DFT results

According to HSE06 hybrid DFT, hexagonal Ti₂RhPtGe₂ [P6̄m2] has a density of states within about 0.2 eV of the Fermi level of 0.445 states/eV per atom, a shear modulus (Hill average) of 57.31 GPa, a Young's modulus (Hill average) of 156.1 GPa, an elastic constant C11 of 340.5 GPa, an elastic constant C12 of 165.4 GPa and an elastic constant C13 of 126.3 GPa. According to PET-OMAD-S (machine-learned potential), hexagonal YTlSe₂ [P6₃/mmc] has a lowest optical phonon at the zone centre (negative if imaginary) of 34.03 cm⁻¹, a mean lattice thermal conductivity at 300 K of 1.436 W/(m K), a lattice thermal conductivity across the c axis at 300 K of 1.610 W/(m K), a lattice thermal conductivity along the c axis at 300 K of 1.087 W/(m K) and a mean lattice thermal conductivity at 300 K with a single isotope of each element of 1.439 W/(m K). At the HSE06 hybrid DFT level, AgCNS [Pnnm] (remark: without LO-TO splitting) shows a top optical phonon of 2254 cm-1. In the lab, AgCNS (C2/c) shows a highest zone-centre phonon of 2150 cm⁻¹ (powder, Raman). At the HSE06 hybrid DFT level, BaNa2La [P4/mmm] shows a calculated band gap of 0.0 eV. According to HSE12s, monoclinic ordered MoSe₀.₂₅Te₁.₇₅ [Cm] has a calculated smallest direct gap of 1.182 eV. At the r2SCAN meta-GGA level, hexagonal Ga₂Sb [P6₃/mmc] (+2.4% axial strain in the [0001] direction) shows a calculated band gap of 0.0 eV. According to PET-MAD-S 1.6 (machine-learned potential), rhombohedral ordered Cd₀.₂Hg₀.₈Te [R3m] (remark: without LO-TO splitting) has a top optical phonon of 146 cm-1. Experimentally, Cd0.2Hg0.8Te (alloy, F-43m) has a highest zone-centre phonon of 154.2 cm⁻¹ (film, 30 K, far-infrared reflectivity). At the PBEsol+U level, tetragonal ZnAl₂Se₄ [I4̄2m] (under biaxial strain of +2% in the (110) plane, other dimensions fixed) shows an energy relative to the unstrained cell of 5.921 meV/atom and a mean in-plane stress, positive in tension of 2.024 GPa. According to DFT (PBEsol), monoclinic ZrMo₂O₈ [C2/c] (+1% axial strain in the [100] direction) (remark: without LO-TO splitting) has a top optical phonon of 1001 cm-1. According to M08-HX, tetragonal ordered Sc₀.₅Ga₀.₂₅Al₀.₂₅N [P4/mmm] has a calculated band gap of 4.7 eV. At the r2SCAN meta-GGA level, monoclinic ordered CsK₀.₅Rb₀.₅AgP [Pm] shows a density of 4.277 g/cm³, a mean distance to the nearest neighbour of 2.989 Å, a lattice constant a of 6.409 Å, a lattice constant b of 6.149 Å, a lattice constant c of 6.873 Å and a β of the conventional cell of 106.7 °. At the r2SCAN meta-GGA level, CdGaAlSSe3 [P1] (+2% biaxial strain in the (001) plane) shows a volume of 26 Å³/atom.